First-principles data

cubic ordered Ga0.5Al0.5Ni (space group No. 225); PBEsol (remark: without LO-TO splitting); highest Γ-point phonon frequency 311 cm-1
tetragonal PdO (space group P42/mmc); PET-MAD-S 1.6+D3(BJ) (machine-learned potential) (remark: without LO-TO splitting); highest Γ-point phonon frequency 651 cm-1; vs experiment: highest zone-centre phonon = 651 cm⁻¹ (B1g, highest of Raman-active modes only, Raman scattering)
cubic ordered AlSb0.25As0.75 (space group No. 215), +1.5% biaxial strain in the (001) plane, other dimensions held; GFN1-xTB (tight binding) (remark: without LO-TO splitting); highest Γ-point phonon frequency 350 cm-1
cubic FeTi4S8 (space group No. 216); PET-OMat-S (machine-learned potential) (remark: without LO-TO splitting); highest Γ-point phonon frequency 367 cm-1
tetragonal ordered CdTe0.5S0.5 (space group No. 123); PBEsol (remark: without LO-TO splitting); highest Γ-point phonon frequency 169 cm-1
RuNiAl2 (space group P4/mmm), +0.8% biaxial strain in the (001) plane; PBEsol (remark: without LO-TO splitting); highest Γ-point phonon frequency 397 cm-1
monoclinic ordered MgGe0.5Si0.5N2 (space group No. 7), at 10 GPa; PBEsol (remark: without LO-TO splitting); highest Γ-point phonon frequency 924 cm-1
orthorhombic SnZnCdO4 (space group No. 51); PBE (remark: without LO-TO splitting); highest Γ-point phonon frequency 647 cm-1
HfGeO4 (space group Pmmn); PBE (remark: without LO-TO splitting); highest Γ-point phonon frequency 681 cm-1
wurtzite ZnO (space group No. 186), +3% biaxial strain in the (0001) plane; Tersoff (force field) (remark: without LO-TO splitting); highest Γ-point phonon frequency 618 cm-1; vs experiment: unstrained ZnO (P63mc): highest zone-centre phonon = 551.7 cm⁻¹ (single crystal, 10 K, inelastic neutron scattering)
SnSi5Ge6 (space group Cm); MACE-MPA-0 (machine-learned potential) (remark: without LO-TO splitting); highest Γ-point phonon frequency 317 cm-1
Ruddlesden–Popper Ta2SrLi2O7 (space group No. 139), +2.4% biaxial strain in the (001) plane; r²SCAN (remark: without LO-TO splitting); highest Γ-point phonon frequency 817 cm-1